DFT results

Calculations on InGaCdO₄ (R3m) with GGA-PBEsol yield a V/N of 12.8 Å³/atom.

With HSE06@PBE, we obtain for BiGaO₃ (R3̄c) a calculated energy band gap of 3.63 eV.

Calculations on NaLi5P2 (P3m1) with GGA-PBEsol yield an E_form of -0.61 eV atom⁻¹.

Calculations on a two-dimensional crystal of ordered HfSe₀.₂₅S₁.₇₅ with GGA-PBEsol yield an electron effective mass of 0.37 m_e.

With LDA, we obtain for ordered GaTe₀.₅Se₀.₅ (P3m1) a bulk modulus K of 31 GPa.

Calculations on La₂Si₃O₉ (P6₃/m) with LDA yield an electron effective mass of 1.22 m_e.

With GGA-PBEsol, we obtain for α-sodium cobalt oxide ([0001] axis strained uniaxially by -1.5%) a strain energy of 1.436 meV atom⁻¹ and a uniaxial stress (+ tensile, − compressive) of -3.022 GPa.

Calculations on rock-salt lead monotelluride with WC yield a V/N of 33.2 Å³/atom. Experimentally, PbTe (Fm-3m) has a volume of 33.61 Å³/atom (298 K, diffraction).

With HSE06@PBE, we obtain for BaPbSn₂O₆ (Pmm2) (under 8 GPa pressure) a calculated direct band gap of 3.666 eV.

Calculations on AuAgSn₂ (Pmma) with PET-OMat-S (machine-learned potential) yield a minimum optical phonon frequency ω_min at the Γ point (imaginary modes negative) of 18.46 cm⁻¹.

With LDA, we obtain for Cu2InAlSe4 (I-4) an E_form of -0.51 eV atom⁻¹.

Calculations on Ga3AlS6 (R3) with GGA-PBEsol yield an E_form of -0.70 eV atom⁻¹.

Calculations on ZrNbSe₂Te₂ (P2/m) with r2SCAN+SOC yield a density of electronic states g(E) within roughly 0.2 eV on either side of the Fermi level of 0.532 states/eV per atom.

With GGA-PBE, we obtain for Pb₃HfTi₂O₉ (Cmmm) (remark: doubtful: it includes the strain energy of another functional's geometry) an E_form of -2.43 eV atom⁻¹.

Calculations on Ba₃SrNb₂O₉ (P3̄m1) with GGA-PBEsol yield an E_form of -3.00 eV atom⁻¹.

Calculations on TiSiC₂ (P3m1) ((0001) biaxial strain, ε = -0.75%) with HSE yield a calculated direct band gap of 1.712 eV.

Calculations on Co₆TiSiGe₅ (P6mm) (+1.5% [0001] uniaxial strain, lateral dimensions fixed) with SevenNet-l3i5 (machine-learned potential) yield a strain energy of 3.199 meV atom⁻¹ and a uniaxial stress (+ tensile, − compressive) of 5.242 GPa.

With GGA-PBE, we obtain for ordered Si₀.₅Ge₀.₅ (P6̄m2) (under 1 GPa pressure) a V/N of 21.8 Å³/atom.

Calculations on ScRuGe₂ (Fm3̄m) with r²SCAN yield a V/N of 15.8 Å³/atom.

Calculations on ordered LiTa₀.₅Nb₀.₅O₃ (C2) ([001] axis strained uniaxially by +1%) with rSCAN yield an electron effective mass of 2.06 m_e.

With GGA-PBEsol, we obtain for Tl₃GeF₇ (P4/mbm) ((001) biaxial strain, ε = +0.8%) a V/N of 17.1 Å³/atom.

With PET-OMAD-S (machine-learned potential), we obtain for ordered PbZnS₀.₅Te₁.₅ (Pm) a bulk modulus K of 38 GPa.

With rVV10, we obtain for Zr2Ti3N5 (C2/m) (remark: doubtful: it includes the strain energy of another functional's geometry) an E_form of -1.75 eV atom⁻¹.

With LDA, we obtain for a two-dimensional crystal of AgBiCl₄ (remark: doubtful) a direction-averaged hole mass mh (harmonic mean) of 1.285 m_e.

Calculations on Na₂InClBr₂ (P3m1) with GGA-PBE yield an E_form of -1.39 eV atom⁻¹.

With GGA-PBE, we obtain for ordered Zr₀.₅Ti₀.₅O₂ (P2₁2₁2) a longest Zr–X distance (X = first-shell neighbor) of 2.235 Å.

With r²SCAN, we obtain for ordered Hf₀.₅Ti₀.₅VSi₂ (Pm) an E_form of -0.56 eV atom⁻¹.

Calculations on a two-dimensional crystal of boron nitride (-1% equibiaxial in-plane strain) with Tersoff (force field) yield a minimum optical phonon frequency ω_min at the Γ point (imaginary modes negative) of 874.7 cm⁻¹.

Calculations on ordered Si₀.₅Ge₀.₂₅Sn₀.₂₅ (P4̄m2) ((110) biaxial strain, ε = -0.5%) with GGA-PBEsol (remark: doubtful: the gap is so narrow that the bands may be crossed or inverted) yield a calculated direct band gap of 0.156 eV.

Calculations on ZrCu₂Au (Fm3̄m) with GGA-PBEsol yield an elastic stiffness coefficient c44 of 96.92 GPa and a Poisson's ratio νH in the Hill approximation of 0.362.

Calculations on SnZnPF (P4/mmm) with r²SCAN yield a V/N of 18.8 Å³/atom.

With GGA-PBEsol, we obtain for Au₃Ag₂Cu₂In₂ (P3m1) an E_form of -0.06 eV atom⁻¹.